Calculated properties

IrMnHfGe (F-43m) | DFT (PBEsol) | calculated E_g (direct) 0.150 eV
Ir2Cd2RbKCl12 (C2), +2% [100] uniaxial strain | BEEF-vdW | calculated E_g (direct) 2.242 eV
silicon pyrophosphate (P63/m), +2% (0001) biaxial strain, out-of-plane dimension fixed | HSE06@PBE | calculated E_g (direct) 7.869 eV
ilmenite-type CuVO3 (R-3), +4.5% uniaxial strain along [0001] | DFT-LDA | calculated E_g (direct) 0.767 eV
Mg2CdZnO4 (Pm), -0.8% uniaxial strain along [100] | WC | calculated E_g (direct) 1.424 eV
GaMgSiN3 (Cc), (001)-plane biaxial strain: -1% | DFT (PBEsol) | calculated E_g (direct) 3.761 eV
C2H5O3Re (P21/c), under 4.5 GPa | DFT-LDA | calculated E_g (direct) 3.323 eV
Zn2TlI5 (C2), at the lattice parameters of CsZn2I5 | HISS+SOC | calculated E_g (direct) 3.812 eV | harmonic mean of the directional hole effective masses 1.414 m_0
cubic boron nitride, (111)-plane biaxial strain: +1% | GFN1-xTB (tight binding) | calculated E_g (direct) 9.594 eV [observed: BN (hexagonal layered, P63/mmc): smallest direct gap = 6.36 eV (film, 300 K, photocurrent excitation spectroscopy)]
antimony pentachloride (P21/c) | vdW-DF-cx | calculated E_g (direct) 1.672 eV
NaNCO (R3m), under 8 GPa | GW (G₀W₀@PBE) | calculated E_g (direct) 8.035 eV
CaNa2Se2 (P-3m1) | vdW-DF3-opt1 | calculated E_g (direct) 2.337 eV
BiGa2Ir4Nb4Sb (I-4), [110]–[001] shear strain: +6.75% | r2SCAN meta-GGA | calculated E_g (direct) 0.569 eV
gallium vanadate (Cmcm), -1.5% [100] uniaxial strain | DD-RSH-CAM | calculated E_g (direct) 6.533 eV
SnAg2SiTe4 (P1) | TASK | calculated E_g (direct) 0.762 eV
SrTe3 (P-421m), under 2 GPa | r²SCANh | calculated E_g (direct) 1.465 eV